1. CuInSn2O6 (space group No. 146): MACE-MPA-0 (machine-learned potential) cell volume per atom 12.8 Å3/atom
2. PtCu2 (space group I4/mmm): GGA-PBEsol cell volume per atom 12.5 Å3/atom
3. Si4C3Sn (space group No. 8): GGA-PBE cell volume per atom 14.3 Å3/atom
4. VWCN (space group No. 160): GGA-PBEsol cell volume per atom 9.6 Å3/atom
5. YPt2Si2 (space group No. 129): PET-MAD-S 1.6 (machine-learned potential) cell volume per atom 17.1 Å3/atom
6. Cu2NI (space group C2): GGA-PBEsol cell volume per atom 19.3 Å3/atom
7. TaNbTeSe7 (space group No. 1): GGA-PBEsol cell volume per atom 22.8 Å3/atom
8. InAlSb2 (space group C2): PET-OMAD-S (machine-learned potential) cell volume per atom 31.7 Å3/atom
9. TaNbAs3P (space group No. 8): MACE-MPA-0 (machine-learned potential) cell volume per atom 17.7 Å3/atom
10. β-V2O5: PBE+D3(BJ) cell volume per atom 11.6 Å3/atom; vs measured: V2O5 (Pmmn): volume 12.91 Å³/atom (diffraction)
11. AlInPAs (space group Cm): GGA-PBEsol cell volume per atom 24.1 Å3/atom
12. TaTiN2 (space group P4/mmm): LDA cell volume per atom 9.7 Å3/atom
13. AlCl3 (space group No. 12): vdW-DF-cx cell volume per atom 22.4 Å3/atom; vs measured: volume 22.09 Å³/atom (diffraction)
14. TiAu4 (space group I4/m): GGA-PBEsol cell volume per atom 16.5 Å3/atom
15. ordered Na0.75Li0.25S (space group No. 187): SevenNet-l3i5 (machine-learned potential) cell volume per atom 21.3 Å3/atom
16. geikielite (MgTiO3): PET-OMat-S (machine-learned potential) cell volume per atom 10.5 Å3/atom; vs measured: volume 10.25 Å³/atom (diffraction)